[r2SCAN+D3(BJ)-ATM] In₂ZnSeS₃ (space group Cm): average high-frequency dielectric constant = 5.805, polarization-averaged long-wavelength refractive index = 2.409
[DFT (PBEsol)] Sr₂Ge₄Te₅S (space group C2/m) (remark: doubtful): average high-frequency dielectric constant = 25.55, polarization-averaged long-wavelength refractive index = 5.055
[r2SCAN+D4] Cd₂NaRbP₂ (space group P4mm) (remark: doubtful): average high-frequency dielectric constant = 8.091, polarization-averaged long-wavelength refractive index = 2.845
[DFT (PBEsol)] Sn₂CaSrTeS₃ (space group Pm) (remark: doubtful): average high-frequency dielectric constant = 8.948, polarization-averaged long-wavelength refractive index = 2.991
[DFT-LDA] RbCs₃S₂ (space group P4̄m2), pressurized to 1.5 GPa: average high-frequency dielectric constant = 3.698, polarization-averaged long-wavelength refractive index = 1.923, optical anisotropy Δn (ne − no) = -0.001
[EV93] ReO3-type scandium(III) fluoride: average high-frequency dielectric constant = 2.194, polarization-averaged long-wavelength refractive index = 1.481, optical anisotropy Δn (ne − no) = 0.000; vs measured: refractive index 1.401 (at 589 nm, only one index listed)
[DFT (PBEsol)] Ga₂InLuN₄ (space group P3m1) (remark: doubtful): average high-frequency dielectric constant = 7.000, lattice thermal conductivity at 300 K, averaged over x, y and z = 37.13 W/m-K, κL (⊥ c, 300 K) = 46.80 W/m-K, κL along the c axis at 300 K = 17.79 W/m-K, directionally averaged lattice thermal conductivity at 300 K without isotope scattering = 38.13 W/m-K, polarization-averaged long-wavelength refractive index = 2.646
[DFT (PBEsol)] Rb2PI5 (space group I4mm): average high-frequency dielectric constant = 4.808, polarization-averaged long-wavelength refractive index = 2.193
[DFT (PBEsol)] CsGeSe₃ (space group P1̄), using the CsSnSe₃ cell parameters (remark: doubtful): average high-frequency dielectric constant = 6.685, polarization-averaged long-wavelength refractive index = 2.586
[DFT (PBEsol)] AlGa₂B₂P₅ (space group R3m) (remark: doubtful): average high-frequency dielectric constant = 10.27, polarization-averaged long-wavelength refractive index = 3.204
[DFT-LDA] In₂LiAgSe₄ (space group I4̄) (remark: doubtful): average high-frequency dielectric constant = 8.351, polarization-averaged long-wavelength refractive index = 2.890
[DFT (PBEsol)] Au₂HPS₄ (space group P1): average high-frequency dielectric constant = 6.381, polarization-averaged long-wavelength refractive index = 2.526
[r2SCAN+D3(BJ)] GaMgAsO (space group Pca2₁): average high-frequency dielectric constant = 7.298, polarization-averaged long-wavelength refractive index = 2.701
[SOGGA11] BaSr5Si2O10 (space group Fmm2), -3.6% biaxial strain in the (001) plane: average high-frequency dielectric constant = 3.569, polarization-averaged long-wavelength refractive index = 1.889
[r2SCAN meta-GGA] AlGaS₃ (space group Cc): average high-frequency dielectric constant = 4.947, polarization-averaged long-wavelength refractive index = 2.224
[DFT (PBEsol)] Al₂S₂Se (space group I4₁md): average high-frequency dielectric constant = 4.919, polarization-averaged long-wavelength refractive index = 2.218, optical anisotropy Δn (ne − no) = -0.057
[DFT (PBEsol)] HfPb₂O₄ (space group P4₂/mbc), using the Sn₂HfO₄ cell parameters: average high-frequency dielectric constant = 5.433, polarization-averaged long-wavelength refractive index = 2.331, optical anisotropy Δn (ne − no) = 0.032
[r2SCAN meta-GGA] Ga₃BP₃Sb (space group Amm2) (remark: doubtful): average high-frequency dielectric constant = 10.58, polarization-averaged long-wavelength refractive index = 3.253
[r2SCAN+D4] Cd₂Mg₂SSe₃ (space group P3m1), (112̄0) biaxial strain, ε = -1%: average high-frequency dielectric constant = 5.003, polarization-averaged long-wavelength refractive index = 2.237
[DFT (PBEsol)] Na₄H₂O₂BrCl (space group Pm): average high-frequency dielectric constant = 2.641, polarization-averaged long-wavelength refractive index = 1.625
[DFT-LDA] Tl₂O₆BrCl (space group R3m): average high-frequency dielectric constant = 3.641, polarization-averaged long-wavelength refractive index = 1.908, optical anisotropy Δn (ne − no) = -0.172
[DFT (PBEsol)] magnesium orthogermanate (space group P3̄m1): average high-frequency dielectric constant = 3.165, lattice thermal conductivity at 300 K, averaged over x, y and z = 6.375 W/m-K, κL (⊥ c, 300 K) = 4.815 W/m-K, κL along the c axis at 300 K = 9.495 W/m-K, directionally averaged lattice thermal conductivity at 300 K without isotope scattering = 6.510 W/m-K, polarization-averaged long-wavelength refractive index = 1.779; vs measured: Mg2GeO4 (Fd-3m): refractive index 1.769 (powder, at 589 nm, grain immersion in white light)
[AK13] AlGe₃C₃N (space group Pm): average high-frequency dielectric constant = 6.465, polarization-averaged long-wavelength refractive index = 2.543
[N12] BeCd3Se4 (space group I-42m) (remark: doubtful): average high-frequency dielectric constant = 7.172, polarization-averaged long-wavelength refractive index = 2.678